Q: What does LDA give for BaO$_3$Si (space group Pm$\bar{3}$m) (cell parameters taken from SrSiO$_3$)?
A: The calculated direct gap E$_g$,dir is 3.221 eV.

Q: What does HSE06 give for ferroelectric orthorhombic O$_2$Zr ((010) biaxial strain, ε = +1%)?
A: The calculated direct gap E$_g$,dir is 5.585 eV.
In experiments on unstrained O2Zr (monoclinic, P21/c), the smallest direct gap is 5.3 eV (electron energy loss spectroscopy).

Q: What does r2SCAN give for Te2SeSO8 (space group Cm)?
A: The calculated direct gap E$_g$,dir is 3.540 eV.

Q: What does PBEsol give for the barium sulfide BaS (space group R3m) (cell parameters taken from SrS)?
A: The calculated direct gap E$_g$,dir is 2.038 eV.
Experimentally, unstrained BaS (NaCl type, Fm-3m) has a smallest direct gap of 3.94 eV (single crystal, 2 K, direct gap at X point).

Task: estimate the HSE06 result for BaIO$_6$RbSr (space group R3) (cell parameters taken from CsBaSrO$_6$I).
Answer: calculated direct gap E$_g$,dir 3.985 eV

Q: What does GLLB-SC give for LiS (space group P-1)?
A: The calculated direct gap E$_g$,dir is 3.358 eV.

Task: estimate the HSE06 result for AsGa$_2$InSb$_2$ (space group Imm2).
Answer: calculated direct gap E$_g$,dir 0.310 eV

Task: estimate the HSE06 result for argyrodite BrLi$_6$O$_5$P.
Answer: calculated direct gap E$_g$,dir 6.965 eV

Task: estimate the PBEsol result for the hafnium nitride Hf$_3$N$_4$ (space group R$\bar{3}$m).
Answer: calculated direct gap E$_g$,dir 1.478 eV
Measurements on Hf3N4 (cubic (c-Hf3N4), I-43d) find a band gap of 1.8 eV.

Q: What does r²SCANh give for GeS$_2$Se$_6$Sn$_3$ (space group P3m1)?
A: The calculated direct gap E$_g$,dir is 1.150 eV.

Q: What does LDA give for RbScSnBr6 (space group P312)?
A: The calculated direct gap E$_g$,dir is 2.545 eV.

Q: What does DSH give for the strontium lead sulfide SrPbS$_2$ (space group R$\bar{3}$m)?
A: The calculated direct gap E$_g$,dir is 2.708 eV.